formula; space group; system; functional; remark; result; experimental value
AuAg2Sb; P-6m2; -; DFT-PBEsol; doubtful; average v_F 9.669 10⁵ m/s; -
YFeO3; P63/mmc; no spin; DFT-r2SCAN; -; "lattice parameter a 3.400 Å; length of lattice vector c 11.83 Å; mass per unit volume 5.404 g/cc; ⟨d_NN⟩ 1.973 Å"; "YFeO3 (P63/mmc): a = 3.51, c = 11.759 Å (Rietveld refinement of powder diffraction); YFeO3 (perovskite, Pnma): density = 5.667 g/cm³ (from unit-cell volume)"
trigonal CoNi2Si6; No. 164; +1.5% biaxial strain in the (0001) plane; DFT (LDA); -; near-Fermi-level density of states (DOS, window half-width ≈ 0.2 eV) 0.211 states/eV per atom; -
trigonal Te; P3121; +1.5% uniaxial strain along [11-20]; MACE-MPA-0+D3(BJ) (machine-learned potential); doubtful: it relaxed to a cell whose proportions differ from the given one's by over 8%; minimum optical phonon frequency ω_min at the Γ point (imaginary modes negative) 67.35 cm^-1; -